PBE0 predicts that CaBaHf2O6 (No. 123) has a theoretical minimum vertical band gap of 6.261 eV. DFT-PBE predicts that β-quartz silica (at 5 GPa) has a theoretical minimum vertical band gap of 5.778 eV. Measurements on SiO2 (P42/mnm) at ambient pressure find an optical gap of 8.75 eV (single crystal, 290 K, optical absorption threshold). DFT-PBEsol gives TiZrBa$_{2}$O$_{6}$ (I4mm, No. 107) (on the lattice of Pb2ZrTiO6) a theoretical minimum vertical band gap of 2.317 eV. PBEsol+D3(BJ) predicts that Zn$_{3}$HgS$_{2}$Se$_{2}$ (Pmm2, No. 25) has a theoretical minimum vertical band gap of 0.861 eV. DFT-HSE06 predicts that ZnHgSTe (P3m1, No. 156) has a theoretical minimum vertical band gap of 0.586 eV. HSE06@PBE predicts that ordered SnS$_{1.75}$Se$_{0.25}$ (R3m, No. 160) (-1.6% biaxial strain in the (10-10) plane) has a theoretical minimum vertical band gap of 1.512 eV. HSE06+D3(BJ) gives AlIn$_{5}$As$_{6}$ (Cm, No. 8) a theoretical minimum vertical band gap of 0.721 eV. DFT-r2SCAN gives Na2SnWO6 (R-3) a theoretical minimum vertical band gap of 3.559 eV. HSE06@PBE predicts that Ga4N3P (P-6m2) has a theoretical minimum vertical band gap of 0.958 eV. DFT-PBEsol predicts that MgHgSe2 (Pm) (-0.5% biaxial strain in the (001) plane) has a theoretical minimum vertical band gap of 0.433 eV. PBE+U predicts that manganese silicon nitride (MnSiN$_{2}$) (Pna2$_{1}$, No. 33) has a theoretical minimum vertical band gap of 3.326 eV. HSE06@PBE gives ZnBe$_{3}$O$_{4}$ (Amm2, No. 38) a theoretical minimum vertical band gap of 5.463 eV. DFT-PBEsol gives ordered InP$_{0.5}$As$_{0.5}$ (F$\bar{4}$3m, No. 216) (-2.4% biaxial strain in the (001) plane) (remark: doubtful: the gap is so narrow that the bands may be crossed or inverted) a theoretical minimum vertical band gap of 0.079 eV. HSE06@PBE gives double perovskite strontium zinc tungstate (P2$_{1}$/c, No. 14) (+2% biaxial strain in the (001) plane, other dimensions held) a theoretical minimum vertical band gap of 5.159 eV. HSE06@PBE predicts that orthorhombic lanthanum indate (-1.5% uniaxial strain along [010]) has a theoretical minimum vertical band gap of 4.088 eV. DFT-PBEsol predicts that BST50 (BaSrTi$_{2}$O$_{6}$) (Amm2, No. 38) (-0.5% uniaxial strain along [100]) has a theoretical minimum vertical band gap of 2.342 eV. When BaSrTi2O6 (alloy, Pm-3m) is measured, the smallest direct gap is 3.96 eV (film, optical transmittance). GW (G0W0 from PBEsol) predicts that RbPbI2Br (Pmmm) (at 8 GPa) has a theoretical minimum vertical band gap of 2.083 eV. PBEsol0 gives Al$_{3}$PBiSb (P3m1, No. 156) a theoretical minimum vertical band gap of 0.807 eV. TPSS predicts that Be$_{3}$CS (P3m1, No. 156) has a theoretical minimum vertical band gap of 2.197 eV. DFT-PBEsol predicts that an ultrathin sheet of germanium monosulfide (GeS) (remark: doubtful: it relaxed to a cell whose proportions differ from the given one's by over 8%) has a theoretical minimum vertical band gap of 1.295 eV. DFT-PBE gives cubic perovskite barium stannate a theoretical minimum vertical band gap of 1.435 eV. As measured, it has a smallest direct gap of 3.5 eV (single crystal, onset of direct absorption, approximate, ellipsometry). HSEsol gives cubic perovskite cesium calcium chloride (-1.5% biaxial strain in the (110) plane) a theoretical minimum vertical band gap of 6.718 eV. DFT-PBE gives chalcopyrite MgSiN2 (I-42d) (+3% uniaxial strain along [110], other dimensions held) a theoretical minimum vertical band gap of 3.705 eV. In experiments on MgSiN2 (Pna21), the smallest direct gap is 6.35 eV (film, optical transmittance). DFT-PBEsol predicts that SnGeSi$_{8}$C$_{10}$ (Pm, No. 6) (+5.4% shear strain between [001] and [010]) has a theoretical minimum vertical band gap of 1.010 eV.